{"compound": "LaRu2SiAs", "space_group": "I4mm", "system": "ε_biax = +1% in the (001) plane, all other strains zero", "method": "r²SCAN", "average DOS within approximately ±0.2 eV of the Fermi level [states/eV per atom]": 0.418, "strain energy [meV per atom]": 4.222, "avg. in-plane stress (+ = tension) [GPa]": 3.650}
{"compound": "Sr2Sc2Si2PN5", "space_group": "P1", "method": "r²SCAN", "mass per unit volume [g/cm³]": 3.818, "avg. NN distance r_NN [Å]": 1.976, "lattice constant a [Å]": 5.738, "b-axis length [Å]": 5.941, "c-axis lattice parameter [Å]": 5.955, "mean first-shell distance at the Sc site [Å]": 2.142}
{"compound": "HfZrW2Ge2", "space_group": "I4mm", "method": "r2SCAN+SOC", "calculated band gap [eV]": 0.00}
{"compound": "CuSiO3", "space_group": "Pmma", "measured": "CuSiO3 (dehydrated dioptase, R-3): band gap 3.52 eV (powder, 300 K, UV-VIS reflectance)", "method": "HSE06+D3(BJ)", "remark": "not the ground state", "calculated band gap [eV]": 3.83}
{"compound": "K2CuGaF6", "space_group": "C2/m", "method": "PBEsol+D3(BJ)", "remark": "without LO-TO splitting", "ω_max(Γ) [1/cm]": 573}
{"compound": "Sc2InAlN4", "space_group": "Pm", "method": "SOGGA", "calculated minimum direct band gap [eV]": 2.030}
{"compound": "BaLu2O4", "space_group": "Fd-3m", "system": "lattice parameters set to BaY2O4 values", "method": "r²SCAN", "calculated band gap [eV]": 3.25}
{"compound": "Cs2BaCaZnSe4", "space_group": "Cm", "method": "r²SCAN", "calculated minimum direct band gap [eV]": 2.098}
{"compound": "ScInSe2", "space_group": "Amm2", "method": "r²SCAN", "volume [Å³/atom]": 23.0}
{"compound": "GeO2", "space_group": "Pna21", "measured": "GeO2 (phase not stated): formation enthalpy -580 kJ/mol (298 K)", "method": "r2SCAN+D3(BJ)", "remark": "doubtful: it includes the strain energy of another functional's geometry", "ΔH_f [eV per atom]": -1.74}
{"compound": "Ta2AlB", "space_group": "P63/mmc", "method": "PET-OMat-S (machine-learned potential)", "K_0 [GPa]": 166}
{"compound": "RuPdZnGa", "space_group": "F-43m", "method": "MACE-MPA-0 (machine-learned potential)", "ΔH_f [eV per atom]": -0.39}
{"compound": "Sc2Se", "space_group": "I4/mmm", "method": "LDA (VWN)", "average DOS within approximately ±0.2 eV of the Fermi level [states/eV per atom]": 0.849}
{"compound": "wurtzite AlSb", "space_group": "P63mc", "measured": "AlSb (F-43m): smallest direct gap 2.22 eV (300 K, optical)", "method": "GGA-PBEsol", "calculated minimum direct band gap [eV]": 0.961}
{"compound": "NaLaLiInCl6", "space_group": "R3", "method": "GGA-PBEsol", "Debye temperature from elastic wave velocities [K]": 148.9}
{"compound": "RbTlCuAuI4", "space_group": "C2", "method": "HSE", "minimum first-shell distance around Cu [Å]": 2.462, "maximum first-shell Cu–neighbour separation r_max [Å]": 2.832}